GGA-PBE gives BaZnOSe in Pm (+3% biaxial strain in the (001) plane) a calculated smallest direct gap of 1.133 eV.
PBE+D3 gives InB2P3 in R3, #146 ((11-20) in-plane biaxial strain of -1%) a calculated band gap of 0.42 eV.
Experimentally, unstrained SiO2 (C2221) has a volume of 15.08 Å³/atom (diffraction). Tersoff (force field) gives orthorhombic tridymite (SiO2) in C222_1, #20 ((001) in-plane biaxial strain of +1.2%) a volume of 15.9 Å³/atom.
PET-OMat-S (machine-learned potential) predicts that intermetallic PtNiCu2Al4 in Pmmm, #47 has a bulk modulus of 140 GPa.
GGA-PBE gives Ga3PAs2 in P6_3mc, #186 a density of 4.749 g/cm³, a mean distance to the nearest neighbour of 2.435 Å, a lattice constant a of 3.993 Å and a lattice constant c of 19.75 Å.
GGA-PBEsol predicts that GeZn2O3 in P3m1, #156 has a density of 5.318 g/cm³, a mean distance to the nearest neighbour of 1.990 Å, a lattice constant a of 3.248 Å, a lattice constant c of 17.19 Å and a mean distance from the Ge site to its 4 nearest neighbours of 2.217 Å.
HSE06@PBE predicts that a two-dimensional (2D) nanosheet of ordered Mo0.25W0.75Se1.5Te0.5 (uniaxial strain εyy = +1%, y in-plane and ⊥ shortest lattice vector) has a calculated band gap of 1.84 eV.
rev-vdW-DF2 predicts that BaSrHfTiO6 in Pmmm (+1% biaxial strain in the (001) plane) has a calculated smallest direct gap of 2.292 eV.
DFT-LDA gives Pb4SnS3Te2 in I4mm (-1% uniaxial strain along [110]) a volume of 27.7 Å³/atom.
TPSS gives In2AlAsSb2 in F222, #22 ((001) in-plane biaxial strain of -1.5%) a calculated band gap of 0.00 eV.
GGA-PBE gives manganese iridium platinum boride (Mn2Ir3Pt3B2) in P4mm, #99 a calculated band gap of 0.00 eV.
GGA-PBE predicts that ordered K0.5Na0.5ZnF3 in Fm-3m, #225 (P = 12 GPa) has a volume of 12.1 Å³/atom.
PW91 predicts that LaYO3 in R-3c has a volume of 15.7 Å³/atom.
GGA-PBE gives W3MoO12 in P4/mmm (+2% biaxial strain in the (110) plane) a calculated band gap of 0.17 eV.
MEAM (force field) predicts that hcp Ir in P6_3/mmc, #194 (ε_biax = -3% in the (0001) plane, all other strains zero) (remark: without LO-TO splitting) has a top optical phonon of 295 cm-1.
GGA-PBEsol gives sodium tantalum oxide (NaTa3O8) in Pmmn, #59 (+1.2% strain applied along the [010] axis) (remark: doubtful) a hole mass (harmonic mean over directions) of 2.485 m_e.
r2SCAN meta-GGA gives intermetallic ZrIr2 in Fd-3m, #227 (remark: without LO-TO splitting) a top optical phonon of 255 cm-1.
Experiment gives unstrained RbLaS2 (R-3m) a volume of 30.54 Å³/atom (293 K, diffraction). GGA-PBEsol predicts that rubidium lanthanum sulfide (RbLaS2) in R-3m, #166 ((10-10) in-plane biaxial strain of +1.2%) has a volume of 30.2 Å³/atom.
As measured, HfAl3 (I4/mmm) has a density of 6.31 g/cm³ (X-ray) and a = 3.98 Å (ZrAl3 type (DO23), slightly Al-rich). GGA-PBE predicts that D023 HfAl3 in I4/mmm, #139 has a density of 6.266 g/cm³, a mean distance to the nearest neighbour of 2.826 Å, a lattice constant a of 3.996 Å, a lattice constant c of 17.23 Å and a mean distance from the Hf site to its 12 nearest neighbours of 2.901 Å.
DFT-LDA predicts that niobium vanadium selenide (Nb4VSe8) in P6_3/mmc, #194 (P = 8 GPa) has a net moment of 0.12 μB/atom.
DFT-LDA gives CuBiPCl in P3m1 a calculated band gap of 0.31 eV.
MACE-MPA-0 (machine-learned potential) predicts that Ag4OS in P-43m has a lowest optical phonon at the zone centre (negative if imaginary) of 40.20 cm⁻¹.
GGA-PBEsol gives Mg2CdZnSe4 in C2/m (remark: doubtful) a hole mass (harmonic mean over directions) of 0.589 m_e.
GFN1-xTB (tight binding) predicts that rock salt GaN in Fm-3m, #225 ((001) in-plane biaxial strain of -3%) has a lowest optical phonon at the zone centre (negative if imaginary) of -149.7 cm⁻¹.
GGA-PBEsol predicts that KPb2PCl2 in P-6m2, #187 (P = 2 GPa) has a lowest optical phonon at the zone centre (negative if imaginary) of 47.11 cm⁻¹.
rev-vdW-DF2 gives ScAl2BN4 in P3m1, #156 a volume of 8.5 Å³/atom.
MACE-MPA-0+D3(BJ) (machine-learned potential) predicts that cesium rubidium iodide (Cs2RbI3) in I4/mmm, #139 (remark: without LO-TO splitting) has a top optical phonon of 78 cm-1.
GGA-PBEsol predicts that WS3 in Pm-3m has an energy of formation of -0.04 eV/atom.
HSE06@PBE gives a two-dimensional (2D) nanosheet of zirconium sulfide (ZrS2) (ΔL/L0 = +4.8% along the in-plane direction orthogonal to a shortest lattice vector, other dimensions clamped) an ionization energy of 6.95 eV.
GGA-PBEsol gives β-WB a density of states within about 0.2 eV of the Fermi level of 0.400 states/eV per atom and a mean Fermi velocity of 6.643 10⁵ m/s.
GGA-PBEsol predicts that gallium aluminum fluoride (GaAl2F9) in P4/mmm, #123 (-1.5% strain applied along the [110] axis) has a volume of 12.6 Å³/atom.
RPBE predicts that a two-dimensional (2D) nanosheet of ordered GaSe0.5S0.5 (+1% in-plane biaxial strain) has an energy relative to the unstrained cell of 1.677 meV/atom and a mean in-plane stress, positive in tension of 0.793 N/m.